First-principles data

Within TPSS, zinc-blende indium(III) phosphide [F-43m, No. 216] (uniaxially strained by +1.2% along [110]) is found to have a computed band gap of 0.54 eV. In the lab, unstrained InP (F-43m) shows a band gap of 1.34 eV (298 K).

Al2W3HfC2 [P3m1, No. 156] was studied in revPBE, where its D(E) averaged from about 0.2 eV below to about 0.2 eV above EF equals 0.400 states/eV per atom.

Hf2CN [R3m, No. 160] was studied in DFT (PBEsol), where its in-plane ρλ product equals 15.54 10⁻¹⁶ Ω m² and its product of resistivity and electron mean free path along the c direction equals 14.76 10⁻¹⁶ Ω m².

Within PET-MAD-S 1.6 (machine-learned potential), B2SbP [P-4m2] is found to have a directionally averaged lattice thermal conductivity κL at 300 K of 186.7 W/m·K, a phonon thermal conductivity perpendicular to the c-axis at 300 K of 205.3 W/m·K, a lattice thermal conductivity parallel to c (300 K) of 149.7 W/m·K and a κl,avg (300 K, no isotope scattering) of 245.0 W/m·K.

A15 AuNb3 was studied in DFT (PBEsol), where its density ρ equals 11.40 g cm⁻³, its mean nearest-neighbor separation equals 2.663 Å, its a-axis lattice constant equals 5.174 Å and its mean bond length between the Au site and its 12 nearest neighbours equals 2.892 Å. In the lab, it shows a = 5.203 Å.

Within GLLB-SC, Sr3PbSe4 [Pm-3m] is found to have a hole effective mass (harmonic mean over directions) of 0.180 m₀.

rock-salt BaO [Fm-3m] (at 1.5 GPa) was studied in DFT (LDA), where its atomic volume equals 20.0 Å³/atom.

Al2CuRh [Fm-3m, No. 225] was studied in PET-OMat-S (machine-learned potential), where its compression modulus equals 152 GPa.

Within DFT (PBEsol), Ni2CaAs2 [I4/mmm, No. 139] is found to have an enthalpy of formation of -0.71 eV atom⁻¹.

ZnAl2Se4 [I-4] (on the lattice of CdAl2Se4) was studied in HSE06@PBE, where its computed smallest direct gap equals 2.857 eV. Measurements on unstrained ZnAl2Se4 (I-4) find a band gap of 3.52 eV (13 K, optical energy gap).

Within DFT (PBE), RuZr [Pm-3m, No. 221] (same cell size and shape as TiRu) is found to have a D(E) averaged from about 0.2 eV below to about 0.2 eV above EF of 0.297 states/eV per atom and a mean Fermi velocity ⟨vF⟩ of 8.449 10⁵ m/s.

AlScN2 [P4/mmm, No. 123] (uniaxially strained by -1% along [110]) was studied in DFT (PBEsol), where its a-axis lattice constant equals 3.022 Å, its cell length c equals 4.322 Å, its density ρ equals 4.204 g cm⁻³, its mean nearest-neighbor separation equals 2.124 Å, its shortest Sc nearest-neighbour distance equals 2.124 Å and its distance from scandium to the furthest atom in its first coordination sphere equals 2.161 Å.